First-principles data

LDA run on zinc-blende cadmium sulfide in #216 finished: longitudinal elastic wave velocity = 4.29 km/s, shear sound velocity = 1.92 km/s, Debye temperature (ΘD) = 221 K [experiment: CdS (P63mc): longitudinal speed of sound 4.5 km/s (single crystal, 300 K, piezoelectrically active mode), transverse speed of sound 1.8 km/s (300 K), Debye temperature 216 K (calorimetric, low-temperature limit, T = 0; Mn impurity present)]
rVV10 run on gupeiite (triiron silicide) finished: longitudinal elastic wave velocity = 6.76 km/s, shear sound velocity = 3.67 km/s, Debye temperature (ΘD) = 538 K [experiment: Debye temperature 501 K (from elastic constants at 0 K)]
PBE+D3 run on palladium silicide in #189 finished: longitudinal elastic wave velocity = 5.38 km/s, shear sound velocity = 2.47 km/s, Debye temperature (ΘD) = 335 K [experiment: Debye temperature 337 K (calorimetric, low-temperature specific heat)]
RPBE run on CsOs2O6 in Fd-3m finished: longitudinal elastic wave velocity = 5.67 km/s, shear sound velocity = 3.33 km/s, Debye temperature (ΘD) = 442 K [experiment: Debye temperature 232 K (β-pyrochlore)]
BEEF-vdW run on B2 cesium bromide finished: longitudinal elastic wave velocity = 2.20 km/s, shear sound velocity = 1.25 km/s, Debye temperature (ΘD) = 114 K [experiment: longitudinal speed of sound 2.491 km/s (CsCl type, single crystal, 286 K, Hill average of single-crystal constants, ultrasonic pulse), transverse speed of sound 1.393 km/s (CsCl structure, polycrystal, derived from elastic constants and density, VRH average), Debye temperature 148.8 K]
optB88-vdW run on pyrochlore KOs2O6 finished: longitudinal elastic wave velocity = 6.03 km/s, shear sound velocity = 3.50 km/s, Debye temperature (ΘD) = 473 K [experiment: Debye temperature 280 K (β-pyrochlore)]
revPBE+D3 run on rock-salt europium telluride finished: longitudinal elastic wave velocity = 3.21 km/s, shear sound velocity = 1.93 km/s, Debye temperature (ΘD) = 188 K [experiment: Debye temperature 140 K (calorimetric, specific heat)]
r2SCAN run on bismuth-I finished: longitudinal elastic wave velocity = 2.27 km/s, shear sound velocity = 1.24 km/s, Debye temperature (ΘD) = 116 K [experiment: longitudinal speed of sound 2.18 km/s (plate (bulk) velocity), transverse speed of sound 1.1 km/s (293 K, isotropic solid), Debye temperature 119 K (rhombohedral)]
r2SCAN run on hexagonal tungsten carbide finished: longitudinal elastic wave velocity = 7.16 km/s, shear sound velocity = 4.36 km/s, Debye temperature (ΘD) = 654 K [experiment: longitudinal speed of sound 7.18 km/s (ceramic, 98.5% dense, sound velocity measurement), transverse speed of sound 4.4 km/s (ceramic, 98.5% dense, sound velocity measurement), Debye temperature 617 K (from elastic constants, per gram-atom basis, average or preferred value)]
vdW-DF-cx run on body-centered cubic molybdenum finished: longitudinal elastic wave velocity = 6.57 km/s, shear sound velocity = 3.48 km/s, Debye temperature (ΘD) = 464 K [experiment: longitudinal speed of sound 6250 m/s (bcc), transverse speed of sound 3350 m/s (bcc), Debye temperature 380 K (bcc, mean value)]
LDA run on orpiment (arsenic trisulfide) in #14 finished: longitudinal elastic wave velocity = 3.69 km/s, shear sound velocity = 2.22 km/s, Debye temperature (ΘD) = 251 K [experiment: As2S3 (amorphous): longitudinal speed of sound 2.6 km/s (298 K), transverse speed of sound 1.49 km/s (290 K), Debye temperature 165 K (low-temperature limit)]
RPBE run on rock-salt vanadium monoxide in #225 finished: longitudinal elastic wave velocity = 6.47 km/s, shear sound velocity = 3.17 km/s, Debye temperature (ΘD) = 434 K [experiment: Debye temperature 614 K]
r2SCAN run on spinel cadmium chromium selenide finished: longitudinal elastic wave velocity = 4.44 km/s, shear sound velocity = 2.24 km/s, Debye temperature (ΘD) = 262 K [experiment: Debye temperature 237 K (polycrystal, calorimetric, low-temperature heat capacity)]
PBE+D3 run on lanthanum nickel carbide in #38 finished: longitudinal elastic wave velocity = 6.11 km/s, shear sound velocity = 3.49 km/s, Debye temperature (ΘD) = 480 K [experiment: Debye temperature 445 K (orthorhombic Amm2, calorimetric, low-temperature specific heat)]
AM05 run on Cu3Mg(OH)6Cl2 in #164 finished: longitudinal elastic wave velocity = 4.84 km/s, shear sound velocity = 2.74 km/s, Debye temperature (ΘD) = 405 K
LAK run on corundum-type titanium(III) oxide finished: longitudinal elastic wave velocity = 8.46 km/s, shear sound velocity = 4.40 km/s, Debye temperature (ΘD) = 666 K [experiment: longitudinal speed of sound 8.523 km/s (α-Al2O3 type, 300 K, Hill average of single-crystal constants, ultrasonic pulse), transverse speed of sound 4.543 km/s (α-Al2O3 type, 296 K, Hill average of single-crystal constants, ultrasonic pulse), Debye temperature 674 K (calorimetric, specific heat)]
BEEF-vdW run on Nb2AlC MAX phase in P63/mmc finished: longitudinal elastic wave velocity = 7.21 km/s, shear sound velocity = 4.27 km/s, Debye temperature (ΘD) = 573 K [experiment: longitudinal speed of sound 7.125 km/s (polycrystal, ultrasonic speeds of sound), transverse speed of sound 4306 m/s (211 MAX phase), Debye temperature 540 K (polycrystal, calorimetric, low-temperature heat capacity)]
PBE run on iron disilicide in #64 finished: longitudinal elastic wave velocity = 8.42 km/s, shear sound velocity = 5.09 km/s, Debye temperature (ΘD) = 722 K [experiment: Debye temperature 630 K (0 K, calorimetric, heat capacity)]
PBE run on tetradymite-type Sb2Te2Se in R-3m finished: longitudinal elastic wave velocity = 2.18 km/s, shear sound velocity = 1.33 km/s, Debye temperature (ΘD) = 111 K
revTPSS run on V2AlC MAX phase in P63/mmc finished: longitudinal elastic wave velocity = 8.64 km/s, shear sound velocity = 5.31 km/s, Debye temperature (ΘD) = 766 K [experiment: longitudinal speed of sound 7.989 km/s (polycrystal, ultrasonic speeds of sound), transverse speed of sound 4913 m/s (211 MAX phase), Debye temperature 658 K (polycrystal, calorimetric, low-temperature heat capacity)]
vdW-DF3-opt2 run on DyCuGe in #186 finished: longitudinal elastic wave velocity = 4.43 km/s, shear sound velocity = 2.59 km/s, Debye temperature (ΘD) = 320 K
vdW-DF3-opt2 run on rock-salt potassium iodide finished: longitudinal elastic wave velocity = 2.67 km/s, shear sound velocity = 1.47 km/s, Debye temperature (ΘD) = 131 K [experiment: longitudinal speed of sound 2.57 km/s (298 K), transverse speed of sound 1.382 km/s (rock salt, single crystal, 295 K, Hill average of single-crystal constants, ultrasonic pulse), Debye temperature 125.4 K (NaCl structure, from elastic constants, zero pressure)]
LDA run on YLF in #88 finished: longitudinal elastic wave velocity = 5.79 km/s, shear sound velocity = 2.82 km/s, Debye temperature (ΘD) = 417 K
AM05 run on orthorhombic zinc monoantimonide in #61 finished: longitudinal elastic wave velocity = 3.83 km/s, shear sound velocity = 2.20 km/s, Debye temperature (ΘD) = 252 K [experiment: longitudinal speed of sound 3.912 km/s (300 K, Hill average of the ultrasonic elastic constants of Balazyuk et al.), transverse speed of sound 2.206 km/s (polycrystal, 295 K, ultrasonic pulse-echo), Debye temperature 225 K (orthorhombic, 80 K)]